Q: What does HSE06 give for NaSbV4O12 (P-1)?
A: The theoretical electronic band gap is 2.32 eV.

Task: estimate the evGW0@r²SCAN result for MgAl2SnO6 (P-3m1).
Answer: theoretical electronic band gap 2.97 eV

Q: What does optB88-vdW give for ZrNbTi2Si4 (Pmmm)?
A: The theoretical electronic band gap is 0.00 eV.

Q: What does HSE06 give for BaSrTe2O8 (P-3m1)?
A: The theoretical electronic band gap is 4.75 eV.

Task: estimate the rev-vdW-DF2 result for C26H12F6P2S4 (P-1).
Answer: theoretical electronic band gap 1.15 eV

Q: What does HSE06 give for Eu2Zn7Al (P-4m2)?
A: The theoretical electronic band gap is 0.00 eV.

Q: What does PBEsol give for cubic BaFeO3 (Pm-3m)?
A: The theoretical electronic band gap is 0.00 eV.

Task: estimate the HSE06 result for beta-SnS (Cmcm) (+2% biaxial strain in the (010) plane, other dimensions held).
Answer: theoretical electronic band gap 1.16 eV
Experiment gives unstrained SnS (Pnma) a band gap of 1.01 eV (powder, diffuse reflectance spectroscopy).

Q: What does PBEsol+U give for NpCr2Ge2 (I4/mmm)?
A: The theoretical electronic band gap is 0.00 eV.

Task: estimate the evGW0@r²SCAN result for orthorhombic cadmium titanate (Pnma).
Answer: theoretical electronic band gap 3.85 eV
As measured, it has a band gap of 2.8 eV (powder, diffuse reflectance).

Q: What does r2SCAN give for Sr3Ca3HfO8 (C2/m) (+1% uniaxial strain along [001])?
A: The theoretical electronic band gap is 4.38 eV.

Task: estimate the r²SCAN+SOC result for Ti2Si2O7 (C2/m).
Answer: theoretical electronic band gap 0.00 eV

Q: What does r²SCANh give for scheelite-type BaWO4 (I41/a)?
A: The theoretical electronic band gap is 6.11 eV.

Q: What does HSE06 give for MnNiV2O7 (C2) (-1.5% uniaxial strain along [001]) (remark: not the ground state; doubtful: it relaxed to a cell whose proportions differ from the given one's by over 8%)?
A: The theoretical electronic band gap is 3.07 eV.

Task: estimate the HSE06 result for A15 Cr3Rh (Pm-3n) (-0.5% biaxial strain in the (001) plane).
Answer: theoretical electronic band gap 0.00 eV
Measurements on unstrained Cr3Rh (A15, Pm-3n) find a band gap of 0 eV (a metal, no gap).

Task: estimate the r²SCAN+rVV10 result for C10H4N2S2 (P2_1/c) (+2% biaxial strain in the (010) plane).
Answer: theoretical electronic band gap 2.00 eV